DFT results

compound  space group  case  experiment  method  remark  result
GeN4Si2  P21/m, no. 11  (010) surface, 4.4 Å film  -  PBE0@PBE  -  conduction band minimum below the vacuum level 4.6 eV
BaF6PbSr  P3m1, no. 156  -  -  SevenNet-0 (machine-learned potential)  -  G_VRH 26.29 GPa; Young's modulus (Voigt–Reuss–Hill average) 69.15 GPa; ω_max(Γ) of the simulation cell 316.0 cm^-1; mixing energy relative to SrBa2F6 and SrPb2F6 in the P-3m1 structure 2.793 meV per atom; VRH Poisson's ratio 0.315; longitudinal sound speed in the polycrystalline material 4.225 km/s
NiCuAl  I4mm  (110) surface, 8.2 Å film  -  DFT-r2SCAN  -  WF 4.9 eV
fluorite-type CoSi2  Fm-3m, no. 225  (111) surface, 15.3 Å film  CoSi2 (Fm-3m): work function 4.4 eV  DFT-PBE  -  WF 5.1 eV
gamma-AlTi  P4/mmm, no. 123  (110) surface, 8.0 Å film  -  DFT-PBEsol  -  density of states within about 0.2 eV of the Fermi energy 1.114 states/eV per atom
rock-salt AgBr  -  (001) surface, 11.7 Å film  bulk AgBr (phase not stated): smallest direct gap 4.44 eV (4.2 K, exciton peak plus binding energy, optical absorption)  HSE06@PBE  -  calculated min. direct gap 3.480 eV
C3Hf3NZr  Pmmm, no. 47  neutral carbon monovacancy (VC) (next to 6 Hf), 32-atom cell  -  DFT-PBE  -  mean outward displacement of first-shell atoms from the defect site 0.097 Å; displacement d_max of the most displaced host atom 0.109 Å
Al2Ga3InN6  Pm, no. 6  lead-for-aluminum substitution (PbAl) (site 2 of 2), 1 in 4  -  DFT-PBEsol  -  calculated widest DOS gap near the Fermi level E_F 0.737 eV; calculated occupied-unoccupied gap 0.000 eV
W4S5Te3  Pm  -  -  PBE+D3(BJ)  -  a-axis length 5.654 Å; b 3.274 Å; lattice constant c 12.90 Å
BiCdClO2  P21/m, no. 11  -  volume 18.65 Å³/atom (293 K, diffraction)  DFT (LDA)  -  V/N 18 Å^3/atom
Al2C2Ti3Y3  P4mm, no. 99  neutral titanium interstitial (Ti_i), 30-atom cell  -  DFT-PBE  -  density of states within about 0.4 eV of the Fermi energy 0.786 states/eV per atom
CoAl  R-3m  (10-10) surface, 4.7 Å film  -  DFT-PBE  -  WF 4.3 eV
HfZr3CN3  R3m  Sc substituting for Zr (site 2 of 3), 1 in 12  -  SevenNet-l3i5 (machine-learned potential)  -  substitution energy E_sub -0.1 eV
As2Ga5PSb2  R3m, no. 160  (11-20) surface, 6.2 Å film  -  DFT-PBEsol  doubtful: the gap is so narrow that the bands may be crossed or inverted  calculated bandgap energy 0.1 eV
AgInSTe  R3m, no. 160  (11-20) surface, 4.0 Å film  -  DFT-PBEsol  -  calculated bandgap energy 2.5 eV
Ge2O8SiSn  C2/m, no. 12  aluminum-for-tin substitution (AlSn), 1 in 4  -  DFT-r2SCAN  -  a-axis length 8.768 Å; b 5.802 Å; lattice constant c 4.437 Å; ⟨d_NN⟩ (dopant site, 6-fold coordination) 1.910 Å; volume change per atom -1.748 %
Ge3Si  R3m  -  -  PET-OMat-S (machine-learned potential)  -  V/N 23 Å^3/atom
FeSTe  P21/c, no. 14  (001) surface, 8.9 Å film  -  DFT-PBE  doubtful  density of states within about 0.2 eV of the Fermi energy 0.648 states/eV per atom
AlAs4Ga2P2Sb3  Cm, no. 8  -  -  rev-vdW-DF2  -  formation energy from the elements -0.1 eV per atom
MnBi2Te4  R-3m  sheet, 2 layers  -  DFT (LDA)  -  IP 4.7 eV
BiLi2NbO6  R3, no. 146  -  -  MACE-MPA-0 (machine-learned potential)  -  V/N 12 Å^3/atom
Al2N4ScY  Cmmm, no. 65  -  -  PET-OMat-S (machine-learned potential)  doubtful: the cell and its end members may not have kept one structure  mixing energy relative to YSc3N4 and YAl3N4 in the Cmmm structure 158.1 meV per atom
hexagonal Si2Ta  -  (0001) surface, 10.9 Å film  bulk Si2Ta (P6422): band gap 0 eV (a metal, no gap)  vdW-DF-cx  -  calculated bandgap energy 0.0 eV
TiCoSi  Pnma  (100) surface, 6.1 Å film  -  DFT (LDA)  doubtful: it includes the strain energy of another functional's geometry  E_surf 3.0 J/m2